DFT results

According to r2SCAN, Cs3SbBr6 (space group Fm-3m) has a volume of 46.7 Å³/atom.
According to PBEsol, Mg2Ni2Si3 (space group C2/m) (+1% uniaxial strain along [100]) has a volume of 14.0 Å³/atom.
At the PET-OMat-S (machine-learned potential) level, ordered HgBeSe0.5Te1.5 (space group P3m1) shows a volume of 28.0 Å³/atom.
At the PBEsol level, Nb5MnIr4 (space group P4/mmm) shows a volume of 15.3 Å³/atom.
At the rev-vdW-DF2 level, moschelite (HgI) (space group I4/mmm) (at 0.5 GPa) shows a volume of 34.9 Å³/atom. In experiments on HgI (I4/mmm) at ambient pressure, the volume is 34.92 Å³/atom (150 K, diffraction).
According to MACE-MPA-0 (machine-learned potential), Nb3Ir (space group Pm-3n) (-1.2% biaxial strain in the (111) plane) has a volume of 17.2 Å³/atom. In the lab, unstrained Nb3Ir (Pm-3n) shows a volume of 16.92 Å³/atom (diffraction).
According to r2SCAN+rVV10, NbCl4 (space group C2/m) has a volume of 24.0 Å³/atom. Experimentally, NbCl4 (C2/m) has a volume of 24.57 Å³/atom (diffraction).
According to r2SCAN, Ti5N4 (space group I4/m) has a volume of 10.5 Å³/atom.
According to SevenNet-l3i5+D3(BJ) (machine-learned potential), CO2 (space group Pnma) (started as Pnma) (remark: doubtful: it relaxed to a cell whose proportions differ from the given one's by over 8%) has a volume of 14.1 Å³/atom. Experimentally, CO2 (Pa-3) has a volume of 14.82 Å³/atom (150 K, diffraction).
According to PBEsol, Ta5Nb4 (space group Fmmm) (-0.75% uniaxial strain along [010]) has a volume of 17.6 Å³/atom.
At the r2SCAN level, ZrWTi3C5 (space group R3m) shows a volume of 10.8 Å³/atom.
According to PBEsol+D3(BJ), BaSiN2 (space group I-42d) has a volume of 14.1 Å³/atom. Measurements on BaSiN2 (Cmce) find a volume of 15.09 Å³/atom (150 K, diffraction).
According to r2SCAN+rVV10, C10H14O4Pt (space group P-1) has a volume of 9.0 Å³/atom. Measurements on it find a volume of 9.54 Å³/atom (200 K, diffraction).
At the r2SCAN+SOC level, ordered Ba0.5Sr0.5Cd (space group R3m) shows a volume of 42.5 Å³/atom.
According to PBEsol, epsilon-FeSi (space group P2_13) has a volume of 10.8 Å³/atom.
At the MACE-MPA-0 (machine-learned potential) level, Co2AgNi (space group P4/mmm) shows a volume of 12.7 Å³/atom.
At the EAM (force field) level, Zr4PtCu (space group I422) shows a volume of 19.6 Å³/atom.
According to PBEsol, ordered Hf0.5Ti0.5MoSi4 (space group P2) has a volume of 14.0 Å³/atom.
At the HSE06 level, Cu12In3Sn (space group P4/mmm) shows a volume of 14.3 Å³/atom.
At the PET-MAD-S 1.6 (machine-learned potential) level, ordered Ba0.5Ca0.5Mg2Bi2 (space group Cmme) shows a volume of 31.1 Å³/atom.
At the PBEsol level, ordered PbZn0.5Hg0.5Te2 (space group P2/m) (at 1.5 GPa) shows a volume of 28.1 Å³/atom.
At the rev-vdW-DF2 level, C6Br3F3 (space group C2/c) shows a volume of 17.1 Å³/atom.
According to PET-OMat-S (machine-learned potential), Nd2MnIr2 (space group C2/m) (remark: doubtful) has a volume of 21.6 Å³/atom.
At the LDA level, C2Cl6Zn (space group P2_1/c) (at 2 GPa) shows a volume of 19.8 Å³/atom.
According to LDA, ZrS (space group P63mc) has a volume of 20.4 Å³/atom. In the lab, ZrS (P4/nmm) shows a volume of 19.88 Å³/atom (diffraction).
At the PET-MAD-S 1.6 (machine-learned potential) level, Ag2InGa4 (space group C2/m) shows a volume of 19.3 Å³/atom.
According to r2SCAN, Ag3BiSe4 (space group Fmm2) has a volume of 28.3 Å³/atom.
According to PET-OMat-S (machine-learned potential), zinc-blende InSb (space group F-43m) has a volume of 36.5 Å³/atom. Experimentally, InSb (F-43m) has a volume of 33.98 Å³/atom (diffraction).
At the PBEsol level, MnFeCo4Ga2 (space group R3m) shows a volume of 11.2 Å³/atom.
At the r2SCAN level, ScSeO (space group P-1) shows a volume of 17.4 Å³/atom.
According to rigid-ion Morse (force field), Sc2Ti2O7 (space group Fd-3m) (at 16 GPa) has a volume of 10.3 Å³/atom.
According to PET-MAD-S 1.6+D3(BJ) (machine-learned potential), In3PAsSb (space group Pm) (-3.6% uniaxial strain along [100]) has a volume of 28.6 Å³/atom.